Q: What does MACE-MPA-0 (machine-learned potential) give for AuAsTe4 (C2/m) (+1.5% uniaxial strain along [100])?
A: The volume is 28 Å3/atom.

Q: What does PET-OMAD-S (machine-learned potential) give for AlGa₄As₃N₂ (C2) (under 4 GPa)?
A: The volume is 16 Å3/atom.

Task: estimate the PET-OMAD-S (machine-learned potential) result for chalcopyrite AlAgS₂ ((001) in-plane biaxial strain of -1.2%).
Answer: energy relative to the unstrained structure 1.245 meV atom⁻¹ and half-trace of the in-plane stress tensor (compression negative) -0.810 GPa

Q: What does r²SCAN+D3(BJ) give for Mo2W3C5 (Amm2) (on the lattice of Ta2W3C5)?
A: The theoretical band-gap energy is 0.0 eV.

Task: estimate the HSE06 result for ZnMgO₂ (P-4m2) (under uniaxial strain of -2% in the [001] direction).
Answer: theoretical minimum direct band gap 3.714 eV
When ZnMgO2 (alloy, P63mc) is measured, the band gap is 4.5 eV (film).

Q: What does r2SCAN give for Al₄CuAg₂Rh (P3m1)?
A: The mass density is 6.532 g/cm3, the mean nearest-neighbour (NN) spacing is 2.543 Å, the length of lattice vector a is 4.213 Å, the lattice parameter c is 8.107 Å and the average Rh-site bond length (11 nearest neighbors) is 2.688 Å.

Q: What does PET-OMAD-S (machine-learned potential) give for HfPbK₂Te₄ (P2/m) (remark: without LO-TO splitting)?
A: The ω_max(Γ) is 147 cm-1.

Task: estimate the r2SCAN result for AlGaPAs (R3m) (under uniaxial strain of -2% in the [0001] direction).
Answer: average lateral strain 0.397 %

Q: What does HSE06 give for VW (Pm-3m) (remark: without LO-TO splitting)?
A: The ω_max(Γ) is 290 cm-1.

Q: What does PBEsol give for alpha-quartz SiO2 (P3221)?
A: The static ε_r is 5.
In the lab, it shows a static permittivity of 4.6 (quartz, at 1 kHz).

Task: estimate the r2SCAN result for AlB₄P₃As₂ (R3m) (under 1.5 GPa).
Answer: length of lattice vector a 3.381 Å, lattice parameter c 42.27 Å, mass density 3.725 g/cm3, mean nearest-neighbour (NN) spacing 2.015 Å, shortest bond length from P to its first coordination sphere 1.950 Å and distance from phosphorus to the furthest atom in its first coordination sphere 2.048 Å

Q: What does PET-MAD-S 1.6 (machine-learned potential) give for SnPb₂SSe₂ (P-3m1) (+2% biaxial strain in (10-10), no Poisson relaxation)?
A: The energy relative to the unstrained structure is 8.037 meV atom⁻¹ and the half-trace of the in-plane stress tensor (compression negative) is 2.175 GPa.